Computed values

YMg2N [R-3m] by PET-OMat-S (machine-learned potential) → bulk elastic modulus 52 GPa
HfInF5 [Imm2] by HSE06 hybrid DFT → calculated band gap 4.7 eV
VMoSi2 [Pmm2] by PET-OMAD-S (machine-learned potential) → atomic volume 14 Å³/atom
PtNiMnSc [F-43m] by r2SCAN meta-GGA → magnetic moment per atom 1.2 μ_B/atom
alpha-Ti [P63/mmc], +0.5% uniaxial strain along [11-20] by GGA-PBEsol → lowest optical phonon frequency at Γ (imaginary shown as negative) 128.3 cm^-1
Tl2HSBr [P21/m], -1% uniaxial strain along [100] by RS-DDH → calculated band gap 2.7 eV
LiNaO [F-43m] by DFT-LDA → formation energy from the elements -1.6 eV atom⁻¹
BaGa2O4 [P21] by r²SCAN+D4 (remark: doubtful: it includes the strain energy of another functional's geometry) → formation energy from the elements -2.5 eV atom⁻¹
NbVN2 [P3m1], on the lattice of NbAlN2 by MS-PBEl → calculated band gap 0.0 eV
ZnAg2GeSe2S2 [C2] by TASK → average electron effective mass 0.20 m_0
Al4GaAs5 [I-4] by GFN1-xTB (tight binding) (remark: without LO-TO splitting) → highest-frequency Γ mode without LO–TO splitting 341 cm^-1
fcc Ca, -1.5% uniaxial strain parallel to [111] by WC → DOS near EF (about ±0.2 eV) 1.279 states/eV per atom, avg. Fermi velocity vF 3.720 10⁵ m/s, polarization-averaged intraband plasma energy 4.155 eV, ab-plane unscreened plasma frequency 4.223 eV, bare c-axis plasma frequency ωp,c 4.014 eV, ρ0λ averaged over transport directions 12.55 10⁻¹⁶ Ω m²
CdMg5S4Te2 [P3m1] by SevenNet-0 (machine-learned potential) → lowest optical phonon frequency at Γ (imaginary shown as negative) 29.04 cm^-1
GaInS2 [R3m], ε_biax = -2% in the (0001) plane by r²SCAN+D3(BJ) → calculated band gap 1.9 eV
CaSrCs2H6 [Fm-3m] by GGA-PBEsol → formation energy from the elements -0.4 eV atom⁻¹
CuIrGa2 [Fm-3m] by PET-OMAD-S (machine-learned potential) (remark: without LO-TO splitting) → highest-frequency Γ mode without LO–TO splitting 184 cm^-1
Ga2NbTiAs2 [P4mm] by HSE06 hybrid DFT → elastic stiffness constant C33 227.8 GPa, elastic stiffness constant C44 37.91 GPa, VRH Poisson's ratio 0.288, longitudinal sound velocity vl (polycrystalline) 5.422 km/s, transverse wave speed cT in a polycrystalline solid 2.958 km/s, θD from elastic constants 383.6 K
RbMoF6 [R-3] by DFT-LDA (remark: doubtful: it includes the strain energy of another functional's geometry) → formation energy from the elements -2.9 eV atom⁻¹ [measured: formation enthalpy -2099 kJ/mol, or -2.719 eV/atom (298 K, alkaline hypochlorite hydrolysis calorimetry)]
Al2B4N3P3 [C222], +1.5% uniaxial strain parallel to [100] by GGA-PBEsol → atomic volume 10 Å³/atom
Zn5MgO6 [P-3m1] by GGA-PBEsol (remark: doubtful) → static dielectric constant ε0 23
Bi2Cu2O2SSe [P4mm], +1.2% uniaxial strain parallel to [001] by r²SCAN+D3(BJ) → length of lattice vector a 3.859 Å, unit-cell parameter c 8.843 Å, crystallographic density Dx 8.674 g/cm3, average nearest-neighbor distance 2.349 Å, shortest S–X distance (X in the first shell) 2.348 Å, longest S–X distance (X = first-shell neighbor) 2.348 Å
Li2Cs2SeTe [P4mm] by GGA-PBEsol → directionally averaged hole effective mass (harmonic mean) 0.801 m_0, VRH shear modulus G 11.20 GPa, Hill-averaged Young's modulus 28.05 GPa, elastic stiffness constant C11 36.64 GPa, elastic stiffness constant C12 8.49 GPa
YAgGe2S4 [P2/m] by r2SCAN meta-GGA → crystallographic density Dx 4.713 g/cm3, average nearest-neighbor distance 2.716 Å, length of lattice vector a 6.598 Å, b-axis lattice constant 3.895 Å, unit-cell parameter c 6.832 Å, angle between the a and c axes of the conventional cell 109.3 deg
BiSn6Au3Sb2 [C2/m], +0.75% uniaxial strain parallel to [001] by GGA-PBEsol → calculated band gap 0.0 eV